Computed values

GLLB-SC gives InS (space group R3m) a calculated band-gap energy of 1.6 eV. As measured, InS (β, orthorhombic, Pnnm) has a band gap of 2.07 eV (indirect).
r²SCAN+rVV10 gives ordered Ti0.5Hf0.5WSi2 (space group No. 25) a calculated band-gap energy of 0.0 eV.
HSE03 predicts that Sc2AlBiO6 (space group No. 146) (R3 order with 100% unlike pairs) has a calculated band-gap energy of 3.4 eV.
GW (G0W0@LDA) predicts that cubic cesium germanium bromide has a calculated band-gap energy of 1.3 eV.
PW91 predicts that SnC3 (space group No. 115) (-1.6% uniaxial strain along [001]) has a calculated band-gap energy of 0.6 eV.
PW91 gives InGaAlN3 (space group No. 156) (+3.6% uniaxial strain along [0001]) a calculated band-gap energy of 0.3 eV.
r²SCAN gives tin dioxide (SnO2) (space group No. 137) a calculated band-gap energy of 1.7 eV. In the lab, SnO2 (rutile, P42/mnm) shows a band gap of 3.8 eV (powder, UV-vis-NIR diffuse reflectance).
PBE0@PBE predicts that ordered PbSe0.5Te0.5 (space group No. 166) has a calculated band-gap energy of 1.3 eV. When PbSe0.5Te0.5 (alloy, Fm-3m) is measured, the band gap is 0.3 eV (300 K, optical gap).